First-principles data

Formula & Symmetry & System & Functional & Result & experiment \\
\hline
rubidium manganese fluoride (RbMnF4) & P2_1/c & - & r²SCAN+U & crystal density 3.90 g/cm^3; signed distance to the hull of all other phases (positive above) -23 meV per atom & - \\
Fe-Be compound FeBe3 & Pm-3m & - & r2SCAN & bulk modulus B_0 154 GPa & - \\
thorium nickel carbide (Th4Ni2C5) & P2/m & - & r2SCAN & shear modulus of elasticity 56 GPa; Young's modulus E 150 GPa & - \\
Cd2Pb2As3P(1 0 0) surface & C2 & - & r²SCAN+rVV10 & E_surf 0.53 J/m² & - \\
cadmium zinc sulfide (Cd2ZnS3) & Imm2 & - & r2SCAN & crystal density 4.59 g/cm^3; signed distance to the hull of all other phases (positive above) 12 meV per atom & - \\
Rb4CuSi2O7 & P-1 & - & r²SCAN+U & formation energy per atom -2.32 eV/atom & - \\
nickel chromium oxide (NiCrO4) & Cmcm & - & r2SCAN & mean atomic volume 11.3 Å^3/atom & volume 11.51 Å³/atom (diffraction) \\
Ni2CrS4 & Imma & - & PBEsol+DMFT at 600 K with a fixed double counting, paramagnetic & E_g (DMFT, paramagnetic) 0.0 eV; largest single-axis instantaneous local moment from dynamical mean-field theory 3.16 Bohr magnetons; maximum persistent local moment μ_loc (one Cartesian component, paramagnetic DMFT) 2.86 Bohr magnetons & - \\
BaAl2H8 & P4/mnc & (100) surface & r2SCAN & valence band maximum below the vacuum level 5.71 eV & - \\
titanium vanadium carbide (TiV2C3) & C2/m & - & r2SCAN & mean atomic volume 9.3 Å^3/atom & - \\
barium vanadium oxide (BaV4O9) & P4/n & - & r²SCAN+U & mean atomic volume 14.7 Å^3/atom & BaV4O9 (P2/c): volume 11.75 Å³/atom (293 K, diffraction) \\
lanthanum gold oxide (La4Au2O) & I4/mmm & - & r2SCAN & maximum local magnetic moment 0.02 Bohr magnetons; saturation magnetisation μ_0M_s 0.01 T; Fermi-level spin polarization magnitude 8 % & - \\
samarium iron germanide (Sm2FeGe4) & Amm2 & - & r2SCAN & crystal density 7.50 g/cm^3; signed distance to the hull of all other phases (positive above) 24 meV per atom; density of states at the Fermi level 0.41 per eV per atom & - \\
Ti-Fe compound Ti5Fe3 & Immm & (0 1 1)-oriented surface & r2SCAN & E_surf 2.23 J/m² & - \\
Mn-Fe compound Mn2Fe5 & P-1 & - & r2SCAN & net magnetization 1.84 μB per atom & - \\
zirconium nickel oxide (Zr3NiO) & Cmcm & (0 1 0)-oriented surface, no spin & r2SCAN & work function φ 3.53 eV & - \\